First-principles data

B4CO4 [I-4]; r²SCAN; energy above the ground-state hull: 77 meV atom⁻¹; cohesive energy Ec: 6.70 eV atom⁻¹; density: 3.30 g/cc
CaY2MoO6 [P1]; r2SCAN+U; occupation n_4d per Y atom: 1.2; normalized first moment of the occupied Y 4d projected density of states about the VBM: -3.73 eV; occupation n_4d per Mo atom: 3.7; normalized first moment of the occupied Mo 4d projected density of states about the VBM: -3.54 eV; occupation n_2p per O atom: 5.0; normalized first moment of the occupied O 2p projected density of states about the VBM: -3.18 eV
Cs3Cd2SnCl9 [P-3m1]; r²SCAN; r2SCAN-calculated gap in the absence of spin-orbit effects: 1.78 eV
EuMg3SiN4 [I4_1/a]; r²SCAN; density-of-states mass of conduction electrons: 0.46 mₑ; Nc at 300 K: 7.8e+18 per cm³; energy difference from the first conduction band to the next with the same spin: 0.00 eV; energy of the opposite-spin conduction band minimum above the CBM: 0.24 eV; hole density-of-states effective mass: 19 mₑ; effective density of states for holes at T = 300 K: 2.1e+21 per cm³
SrAg5F8 [I-4m2]; HSE06; calculated smallest direct band-gap energy Eg,dir: 1.02 eV
CaY6Te8 [Fm-3m]; r2SCAN+rVV10; mean Ca Bader volume: 14.2 Å3; mean Y Bader volume: 17.0 Å3; mean Te Bader volume: 43.1 Å3
Cs2Na3Br5 [C2/m]; r2SCAN+rVV10 shifted to the HSE06 gap; long-wavelength index of refraction: 1.66; high-frequency dielectric constant ε∞: 2.76; real part of the complex refractive index at 589 nm: 1.69; optical birefringence (λ → ∞): 0.005; optical anisotropy Δn (589 nm): 0.006; Abbe number: 37
HfZrB4 [Immm]; r²SCAN; ⟨ε2^inter⟩ (800–2500 nm): 25
Mg2MoPt9 [P4/mmm]; r²SCAN; net magnetic moment μ: 0.03 Bohr magnetons per atom
Y3RuPt2InSn2 [Amm2]; r²SCAN; V/N: 21.4 A^3/atom
La2YRh9 [R-3m]; r²SCAN; unscreened Drude plasma energy: 3.73 eV; minimum unscreened ħω_p over polarizations: 3.13 eV; energy of the lowest-lying plasmon: 10.28 eV; plasmonic quality factor −ε1/ε2 at 633 nm: 0.28; solar absorptivity of the opaque material: 35 %; luminous transmittance T_lum for a 10 nm thin film: 18 %
Ba5Sn3 [I4/mcm]; r²SCAN; interband part of Im ε(ω) at a photon energy of 3 eV: 9.0; interband part of Im ε(ω) at a photon energy of 5 eV: 4.7
Ba2Ir2In [C2/c], 193Ir Mössbauer spectrum; r²SCAN; iridium isomer shift referenced to metallic iridium: 1.51 mm/s
LZC (Li2ZrCl6) [P-31c]; r2SCAN+rVV10 shifted to the HSE06 gap; long-wavelength index of refraction: 1.85; high-frequency dielectric constant ε∞: 3.41; real part of the complex refractive index at 589 nm: 1.89; optical birefringence (λ → ∞): 0.028; optical anisotropy Δn (589 nm): 0.030; Abbe number: 27
bcc chromium metal; r²SCAN; shear modulus G: 122 GPa; E: 265 GPa; negative ratio of transverse to axial strain: 0.09; density: 6.65 g/cc; incompressibility K: 107 GPa; A^U: 0.12; vs experiment: shear modulus = 115.4 GPa, Young's modulus = 279 GPa (bcc), Poisson's ratio = 0.21 (293 K), density = 7.1 g/cm³ (given as specific gravity), bulk modulus = 161.87 GPa (cubic, 298 K)
Sr2Au3InGe4 [P-4m2]; r²SCAN (remark: metallic, and in good metals electrons carry most of the heat); longitudinal speed of sound: 3.47 km/s; shear sound velocity: 1.63 km/s; average speed of sound: 1.84 km/s; TD: 195 K; minimum phonon thermal conductivity: 0.48 W m⁻¹ K⁻¹
iron sulfarsenide (FeAsS) [Pmn2_1]; r²SCAN; V/N: 14.7 A^3/atom; vs experiment: FeAsS (P-1): volume = 14.54 Å³/atom (diffraction)
ZnMnP2O7 [P-1]; r2SCAN+U shifted to the HSE06 gap; n at 589 nm along the indicatrix axis 37° from the crystallographic c axis: 1.70; principal refractive index at 589 nm (51° from a): 1.72; real part of the refractive index at 589 nm with the electric field 44° off the b axis: 1.72
Zr6RuAs2 [P-62m], 99Ru Mössbauer spectrum; r²SCAN; ruthenium isomer shift referenced to metallic ruthenium: 0.32 mm/s; quadrupole coupling eQV_zz at the Ru site: 1.24 mm/s; Vzz(Ru): 16.0 ×10²¹ V/m²; Ru quadrupolar asymmetry parameter ηQ: 0.00
HfTi2Ni9 [P4/mmm]; r²SCAN; ⟨ε2^inter⟩ (800–2500 nm): 24
Ba6Au2TlI3 [C2/m]; r2SCAN+rVV10; mean Ba Bader volume: 31.9 Å3; mean Au Bader volume: 47.0 Å3; mean Tl Bader volume: 56.3 Å3; mean I Bader volume: 54.2 Å3
Ca2Pd3Si5 [Ibam]; r²SCAN; elastic stiffness constant C11: 181 GPa; elastic stiffness constant C12: 98.6 GPa; elastic stiffness constant C13: 73.0 GPa; elastic stiffness constant C22: 153 GPa; elastic stiffness constant C23: 94.3 GPa; elastic stiffness constant C33: 159 GPa
Rb2BaSnTe4 [I-42m]; r²SCAN; r2SCAN-calculated gap in the absence of spin-orbit effects: 1.32 eV
Hf2Zn2Ga [Cmmm]; r²SCAN; intraband plasma frequency: 3.56 eV; Fermi velocity vF (rms): 4.59 ×10⁵ m/s; ρ0 × λ: 18.9 ×10⁻¹⁶ Ω m²; lowest free-carrier plasma energy: 3.26 eV; maximum Drude plasma frequency: 4.05 eV; resistivity × MFP along the best axis: 14.4 ×10⁻¹⁶ Ω m²
ScNiRhIn [F-43m]; r²SCAN; closest Ni–In contact distance: 2.74 Å; closest Sc–Ni contact distance: 2.74 Å; closest Sc–Rh contact distance: 2.74 Å
Na3UV2S6 [C2/m]; r2SCAN shifted to the HSE06 gap; n at 589 nm along the indicatrix axis 14° from the crystallographic c axis: 2.44; principal refractive index at 589 nm (32° from a): 2.97; b-axis refractive index at 589 nm: 3.33
CaFeNiAs2 [I-4m2]; r²SCAN; occupation n_4p per As atom: 4.1; mean energy of the filled arsenic 4p states measured from the Fermi level: -4.07 eV
CsBaPaS4 [I4mm]; r2SCAN+rVV10; mean Cs Bader volume: 36.6 Å3; mean Ba Bader volume: 30.9 Å3; mean Pa Bader volume: 18.2 Å3; mean S Bader volume: 34.2 Å3
Rb2Te3 [Pnma]; r2SCAN+rVV10; elastic stiffness constant C11: 26.3 GPa; elastic stiffness constant C12: 11.7 GPa; elastic stiffness constant C13: 15.7 GPa; elastic stiffness constant C22: 35.1 GPa; elastic stiffness constant C23: 8.4 GPa; elastic stiffness constant C33: 17.0 GPa
CaGaAl2 [Pnma]; r²SCAN; magnitude of CQ(Ga): 11.3 MHz; maximum gallium nuclear quadrupole resonance (NQR) frequency: 5.72 MHz
CaZr(AsO4)2 [C2/m]; r²SCAN; compression modulus: 60 GPa
Ta6NbRh [Amm2]; r²SCAN; shear modulus G: 79.1 GPa; E: 211 GPa; negative ratio of transverse to axial strain: 0.34; density: 15.3 g/cc; incompressibility K: 213 GPa; A^U: 0.02